Calculated properties

1. Gd3GaO (space group Pm-3m): DFT-PBEsol lattice constant a 4.699 Å, density 8.920 g/cm³, mean distance to the nearest neighbour 2.544 Å, mean distance from Ga to its 12 nearest neighbours 3.323 Å
2. HoGa2 (space group Fd-3m): DFT-PBEsol (remark: doubtful: the cells may be in different spin or electronic states, so their differences needn't come from the stated change) lattice constant a 7.657 Å, density 9.006 g/cm³, mean distance to the nearest neighbour 2.863 Å, mean distance from Ho to its 16 nearest neighbours 3.210 Å
3. cubic Laves phase ZrMn2: DFT-PBEsol lattice constant a 6.926 Å, density 8.042 g/cm³, mean distance to the nearest neighbour 2.590 Å, mean distance from Zr to its 16 nearest neighbours 2.903 Å
4. MoFe3Co (space group Cm): DFT-PBEsol lattice constant a 9.015 Å, lattice constant b 2.890 Å, lattice constant c 6.350 Å, density 9.111 g/cm³, mean distance to the nearest neighbour 2.453 Å, β of the conventional cell 134.7 °
5. Nb2Fe (space group I4/mcm): DFT-r2SCAN lattice constant a 5.995 Å, lattice constant c 5.184 Å, density 8.615 g/cm³, mean distance to the nearest neighbour 2.588 Å, mean distance from Fe to its 10 nearest neighbours 2.589 Å
6. MnSeTe, 2D sheet, bilayer, parallel stacking, Se over Te: r2SCAN+rVV10 lattice constant a 3.654 Å, mean distance to the nearest neighbour 2.557 Å, height between the outermost atoms 9.775 Å, spacing of the two layers' centres 6.779 Å
7. TaRh (space group Pmma): DFT-r2SCAN lattice constant a 4.599 Å, lattice constant b 2.818 Å, lattice constant c 4.852 Å, density 14.99 g/cm³, mean distance to the nearest neighbour 2.743 Å, mean distance from Rh to its 12 nearest neighbours 2.813 Å
8. LaBr2I (space group P2_1/m): DFT-HSE06 lattice constant a 8.015 Å, lattice constant b 4.566 Å, lattice constant c 8.380 Å, density 5.161 g/cm³, mean distance to the nearest neighbour 3.148 Å, β of the conventional cell 116.7 °
9. PbZnSe2, sheet, two layers, turned 180°, Se over a hollow: rev-vdW-DF2 lattice constant a 4.047 Å, mean distance to the nearest neighbour 2.585 Å, height between the outermost atoms 12.63 Å, spacing of the two layers' centres 7.713 Å
10. SmInTe2 (space group R-3m): DFT-PBEsol lattice constant a 4.414 Å, lattice constant c 23.11 Å, density 6.651 g/cm³, mean distance to the nearest neighbour 3.173 Å, mean distance from Te to its 6 nearest neighbours 3.194 Å
11. GeSnC (space group I4_1md): DFT-PBEsol lattice constant a 3.529 Å, lattice constant c 17.65 Å, density 6.144 g/cm³, mean distance to the nearest neighbour 2.094 Å, mean distance from Sn to its 2 nearest neighbours 2.202 Å
12. Li2AuSb (space group F-43m): DFT-r2SCAN lattice constant a 6.544 Å, density 7.883 g/cm³, mean distance to the nearest neighbour 2.834 Å, mean distance from Au to its 8 nearest neighbours 2.834 Å; vs experiment: a = 6.441 Å (ordered Zintl phase)
13. CaIrO3 (space group Cmcm): DFT-r2SCAN lattice constant a 3.172 Å, lattice constant b 9.771 Å, lattice constant c 7.300 Å, density 8.230 g/cm³, mean distance to the nearest neighbour 2.070 Å, mean distance from Ca to its 8 nearest neighbours 2.441 Å; vs experiment: a = 3.136, b = 9.882, c = 7.299 Å (205 K, diffraction, on the paper's own axes)
14. Ti2Sn (space group P6_3/mmc): DFT-r2SCAN lattice constant a 4.734 Å, lattice constant c 5.624 Å, density 6.525 g/cm³, mean distance to the nearest neighbour 2.759 Å, mean distance from Sn to its 11 nearest neighbours 2.933 Å; vs experiment: a = 4.65 Å (hP6)
15. CdBr2, 2D sheet, two stacked monolayers, same orientation, bromine above deeper-lying bromine: r2SCAN+D3(BJ) lattice constant a 3.987 Å, mean distance to the nearest neighbour 2.788 Å, height between the outermost atoms 9.488 Å, spacing of the two layers' centres 6.338 Å
16. LuScMn2Ru2Si4 (space group C222): DFT-r2SCAN lattice constant a 5.525 Å, lattice constant b 10.19 Å, lattice constant c 5.525 Å, density 6.878 g/cm³, mean distance to the nearest neighbour 2.500 Å, mean distance from Si to its 5 nearest neighbours 2.380 Å
17. AlB2-type YB2 (space group P6/mmm): DFT-r2SCAN lattice constant a 3.300 Å, lattice constant c 3.864 Å, density 5.037 g/cm³, mean distance to the nearest neighbour 2.175 Å, mean distance from Y to its 12 nearest neighbours 2.713 Å; vs experiment: a = 3.3 Å (AlB2 type), density = 5.05 g/cm³ (AlB2 type, calculated from lattice parameters)
18. NiAs-type AlP (space group P63/mmc): DFT-r2SCAN lattice constant a 3.593 Å, lattice constant c 5.720 Å, density 3.010 g/cm³, mean distance to the nearest neighbour 2.520 Å, mean distance from P to its 6 nearest neighbours 2.520 Å; vs experiment: AlP (cubic, F-43m): density = 2.4 g/cm³ (300 K)
19. Ga2Al2PAs3 (space group Pmm2): DFT-HSE06 lattice constant a 3.967 Å, lattice constant b 7.936 Å, lattice constant c 5.605 Å, density 4.226 g/cm³, mean distance to the nearest neighbour 2.409 Å, mean distance from Al to its 4 nearest neighbours 2.426 Å
20. MnCu4ZnAl2 (space group P4/mmm): DFT-PBEsol lattice constant a 3.927 Å, lattice constant c 6.506 Å, density 7.092 g/cm³, mean distance to the nearest neighbour 2.545 Å, mean distance from Cu to its 12 nearest neighbours 2.625 Å
21. RbAlP (space group C2/m): DFT-HSE06 lattice constant a 10.69 Å, lattice constant b 3.955 Å, lattice constant c 8.466 Å, density 3.054 g/cm³, mean distance to the nearest neighbour 2.693 Å, β of the conventional cell 119.4 °
22. TiCo2Pt (space group P4/mmm): DFT-PBEsol lattice constant a 3.692 Å, lattice constant c 3.634 Å, density 12.09 g/cm³, mean distance to the nearest neighbour 2.590 Å, mean distance from Pt to its 12 nearest neighbours 2.597 Å
23. SnSb (space group Pmna), 4 + 4 superlattice: DFT-r2SCAN (remark: doubtful: the k-mesh, or the interpolation on it, may be too coarse) lattice constant a 5.887 Å, lattice constant b 24.39 Å, lattice constant c 3.166 Å
24. Rh5Sn (space group Cmmm): DFT-r2SCAN lattice constant a 3.878 Å, lattice constant b 11.66 Å, lattice constant c 3.897 Å, density 11.93 g/cm³, mean distance to the nearest neighbour 2.697 Å, mean distance from Sn to its 12 nearest neighbours 2.772 Å
25. Ir3Co (space group I4/mmm): DFT-PBEsol lattice constant a 3.745 Å, lattice constant c 7.513 Å, density 20.03 g/cm³, mean distance to the nearest neighbour 2.648 Å, mean distance from Ir to its 12 nearest neighbours 2.651 Å
26. SiS2, 2D sheet, bilayer, one layer rotated by 180°, S directly above S: HSE06+D3 lattice constant a 3.257 Å, mean distance to the nearest neighbour 2.289 Å, height between the outermost atoms 9.053 Å, spacing of the two layers' centres 6.444 Å
27. ScHfN2 (space group P4/mmm): DFT-r2SCAN lattice constant a 3.184 Å, lattice constant c 4.497 Å, density 9.161 g/cm³, mean distance to the nearest neighbour 2.248 Å, mean distance from Hf to its 6 nearest neighbours 2.250 Å
28. Mn3Co (space group Pmmn): DFT-PBEsol lattice constant a 3.896 Å, lattice constant b 4.906 Å, lattice constant c 4.245 Å, density 9.157 g/cm³, mean distance to the nearest neighbour 2.399 Å, mean distance from Mn to its 12 nearest neighbours 2.429 Å